When CoNi3Si8 (C2/m) is calculated with DFT (LDA), the density of states within about 0.4 eV of the Fermi level is 0.231 states/eV per atom.
When baddeleyite-type TaNO is calculated with TPSS (remark: doubtful: it includes the strain energy of another functional's geometry), the energy of formation is -1.92 eV per atom.
We ran vdW-DF-cx on D0a TaNi3(100) (8.4 Å film) and found that its work function is 4.56 eV.
We ran DFT-PBEsol on P substituting for N (site 1 of 4) in InGa3N4 (P3m1) (1 in 16) and found that its calculated gap between filled and empty levels is 0.000 eV.
We ran HSE06@PBE on a 2D sheet of ZrSSe (P3m1) (2 layers) and found that its calculated band gap is 1.53 eV. In experiments on bulk ZrSSe (alloy, P-3m1), the band gap is 1.32 eV (optical absorption).
When L21 Ni2MnIn is calculated with DFT-PBE, the net moment is 1.06 μB per atom. Experimentally, it has a saturation moment per atom of 1.11 μB (L2_1).
We ran optB88-vdW on CuInSSe(010) (Cc) (12.2 Å film) and found that its electron affinity is 4.71 eV.
We ran DFT-PBE on a Zn dopant on a Ga site (Zn_Ga) in full-Heusler Co2MnGa (1 in 8) and found that its lattice constant a is 5.713 Å, its mean distance from the doped site to its 8 nearest neighbours is 2.486 Å and its change in volume per atom is -0.166 %.